Hf3TiO8 (space group Cmmm) was studied in HSE06, where its calculated E<sub>g</sub> equals 3.2 eV.
orthorhombic Ag<sub>2</sub>FeSnS<sub>4</sub> (space group Fmm2, no. 42) was studied in LDA, where its calculated E<sub>g</sub> equals 0.0 eV.
Within PBEsol, rhombohedral NaScTe<sub>2</sub> (space group R-3m, no. 166) (at the lattice parameters of NaLuTe<sub>2</sub>) is found to have a calculated E<sub>g</sub> of 0.8 eV. As measured, unstrained NaScTe2 (R-3m) has a band gap of 1.2 eV (powder, optical absorption).
Within HSE06, HgMg3S3Te (space group P3m1) is found to have a calculated E<sub>g</sub> of 0.9 eV.
rhombohedral In<sub>4</sub>Al<sub>2</sub>P<sub>3</sub>Sb<sub>2</sub>As (space group R3, no. 146) (-1.5% (10-10) biaxial strain) was studied in vdW-DF2, where its calculated E<sub>g</sub> equals 0.0 eV.
Within PBEsol, tetragonal Yb<sub>2</sub>Eu<sub>2</sub>Bi<sub>2</sub>O (space group I4/mmm, no. 139) (+3% (001) biaxial strain) (remark: 4f levels left out) is found to have a calculated E<sub>g</sub> of 0.0 eV.
Within HSE06, rhombohedral Zn<sub>3</sub>In<sub>2</sub>Se<sub>6</sub> (space group R3, no. 146) is found to have a calculated E<sub>g</sub> of 1.9 eV.
Within HSE06, NaCuFeTeSe (space group P3m1) is found to have a calculated E<sub>g</sub> of 0.0 eV.
Within HSE12, tetragonal La<sub>3</sub>SnC<sub>2</sub> (space group I4/mmm, no. 139) is found to have a calculated E<sub>g</sub> of 0.0 eV.
BaSrTl2I6 (space group R3) (+4.5% uniaxial strain along [0001], other dimensions held) was studied in HSE06, where its calculated E<sub>g</sub> equals 4.3 eV.
Within HSE06+D3(BJ), trigonal HfTaSnTe<sub>6</sub> (space group P3m1, no. 156) is found to have a calculated E<sub>g</sub> of 0.0 eV.
Within HSE12s, rhombohedral NiCo<sub>3</sub>Ge<sub>3</sub>Si (space group R3, no. 146) (-0.8% (10-10) biaxial strain) is found to have a calculated E<sub>g</sub> of 0.0 eV.
trigonal ordered Ga<sub>0.5</sub>Al<sub>0.5</sub>Se<sub>0.875</sub>S<sub>0.125</sub> (space group P3m1, no. 156) was studied in HISS, where its calculated E<sub>g</sub> equals 2.2 eV.
Within r²SCAN, monoclinic Ni<sub>2</sub>AgS<sub>4</sub> (space group P2/m, no. 10) (at 6 GPa) is found to have a calculated E<sub>g</sub> of 0.0 eV.
V4SnC2Se (space group P-6m2) was studied in HSEsol, where its calculated E<sub>g</sub> equals 0.0 eV.
rhombohedral LaCdPS (space group R-3m, no. 166) was studied in HSE06, where its calculated E<sub>g</sub> equals 1.5 eV.